DFT results

Na2ZnTe2 [C2/m]
functional: r²SCAN+rVV10
calculated minimum direct band gap: 2.21 eV

AgCuThTe3 [Cmcm]
functional: HSE06
calculated minimum direct band gap: 0.94 eV

RbLiZnO2 [I-4m2]
functional: HSE06
calculated minimum direct band gap: 4.03 eV

NaLaCdO3 [No. 44]
functional: r2SCAN
calculated minimum direct band gap: 2.75 eV

NaLiAl2Te4 [No. 82]
functional: HSE06
calculated minimum direct band gap: 3.26 eV

Cs2BeTiO4 [No. 62]
functional: HSE06
calculated minimum direct band gap: 5.73 eV

YBiNb2O8 [No. 5]
functional: HSE06
calculated minimum direct band gap: 4.21 eV

ZrTiO4 [Pnc2]
functional: HSE06
calculated minimum direct band gap: 4.81 eV
expt.: ZrTiO4 (alloy, Pbcn): band gap 3.65 eV (diffuse reflectance at room temperature)

KLi3Nb4O12 [No. 146]
functional: HSE06
calculated minimum direct band gap: 4.45 eV

Cu3PSe3S [Pmn21]
functional: r2SCAN
calculated minimum direct band gap: 0.63 eV

Rb2NaInF6 [No. 225]
functional: HSE06
calculated minimum direct band gap: 7.89 eV

SnGeO4 [No. 65]
functional: HSE06
calculated minimum direct band gap: 3.06 eV
D_calc: 6.66 g/cm³
energy relative to the most stable decomposition products: 51 meV atom⁻¹

CsCuHfS3 [No. 63]
functional: HSE06
calculated minimum direct band gap: 1.67 eV
expt.: band gap 1.7 eV (powder, diffuse reflectance)

Cu3NbSe2S2 [Cmm2]
functional: HSE06
calculated minimum direct band gap: 2.95 eV
D_calc: 4.66 g/cm³
energy relative to the most stable decomposition products: -1 meV atom⁻¹

CsAc2CuS4 [No. 63]
functional: HSE06
calculated minimum direct band gap: 2.27 eV

orthorhombic lanthanum rhodium oxide
functional: HSE06
calculated minimum direct band gap: 2.13 eV
expt.: band gap 1.35 eV